Calculated properties

Q: What does r2SCAN give for ordered Cs0.5Na0.5Cl (space group R-3m, no. 166)?
A: The formation energy is -2.1 eV atom⁻¹.

Q: What does PBEsol give for CsLiTaNbO6 (space group R3m, no. 160)?
A: The formation energy is -2.5 eV atom⁻¹.

Task: estimate the r2SCAN result for La2FeScO6 (space group P4/mmm) (remark: doubtful: it includes the strain energy of another functional's geometry).
Answer: formation energy -3.1 eV atom⁻¹

Q: What does PBEsol give for FeGa (space group Pm-3m, no. 221) (remark: doubtful)?
A: The formation energy is -0.1 eV atom⁻¹.

Task: estimate the PBE result for FeNi3B2 (space group Fmm2, no. 42).
Answer: formation energy -0.2 eV atom⁻¹

Q: What does PET-OMat-S (machine-learned potential) give for ThNi5 (space group P6/mmm, no. 191)?
A: The formation energy is -0.4 eV atom⁻¹.
In experiments on it, the formation enthalpy is -0.3607 eV/atom (high-temperature direct synthesis calorimetry).

Task: estimate the r2SCAN result for cubic CsPbF3 (space group Pm-3m).
Answer: formation energy -2.7 eV atom⁻¹

Q: What does PBEsol give for LiCuI2 (space group Pmn21)?
A: The formation energy is -0.8 eV atom⁻¹.

Task: estimate the PBE result for tetragonal SrTiO3.
Answer: formation energy -3.2 eV atom⁻¹
Experiment gives SrTiO3 (Pm-3m) a formation enthalpy of -398.9 kcal/mol.

Q: What does PBE+D3(BJ) give for GaAlSeS (space group P3m1, no. 156)?
A: The formation energy is -0.7 eV atom⁻¹.

Task: estimate the r2SCAN result for Ga2CS (space group P3m1, no. 156).
Answer: formation energy -0.2 eV atom⁻¹

Task: estimate the LAK result for PdCu2AuSn2 (space group I4mm, no. 107) (remark: doubtful: it includes the strain energy of another functional's geometry).
Answer: formation energy 0.0 eV atom⁻¹

Task: estimate the PET-OMat-S (machine-learned potential) result for MnFe2PtCo8 (space group Pmm2, no. 25).
Answer: formation energy 0.0 eV atom⁻¹

Q: What does PET-OMat-S (machine-learned potential) give for Zr4BNS2 (space group P-3m1, no. 164)?
A: The formation energy is -1.5 eV atom⁻¹.

Q: What does rev-vdW-DF2 give for WPCl (space group P-6m2, no. 187)?
A: The formation energy is 0.0 eV atom⁻¹.

Task: estimate the LDA result for KLiNb2O6 (space group R3, no. 146).
Answer: formation energy -2.8 eV atom⁻¹

Task: estimate the PBEsol result for Zn4Hg2SeSTe4 (space group C2, no. 5).
Answer: formation energy -0.3 eV atom⁻¹

Q: What does PBEsol give for LiInPtSn (space group F-43m)?
A: The formation energy is -0.5 eV atom⁻¹.

Task: estimate the PBEsol result for SnSiO4 (space group Ima2).
Answer: formation energy -2.0 eV atom⁻¹

Task: estimate the PBE result for Sc2TiBiO6 (space group R3, no. 146) (remark: doubtful: it includes the strain energy of another functional's geometry).
Answer: formation energy -2.8 eV atom⁻¹

Q: What does PBE give for Sr3Ti2ZrO9 (space group P4/mmm)?
A: The formation energy is -3.2 eV atom⁻¹.

Q: What does PBE give for Ge6O (space group P-31c, no. 163) (remark: doubtful: it includes the strain energy of another functional's geometry)?
A: The formation energy is 0.1 eV atom⁻¹.

Task: estimate the MACE-MPA-0+D3(BJ) (machine-learned potential) result for SiCO4 (space group C2).
Answer: formation energy -2.1 eV atom⁻¹

Q: What does MACE-MPA-0 (machine-learned potential) give for NaAuO (space group Cmme, no. 67)?
A: The formation energy is -0.8 eV atom⁻¹.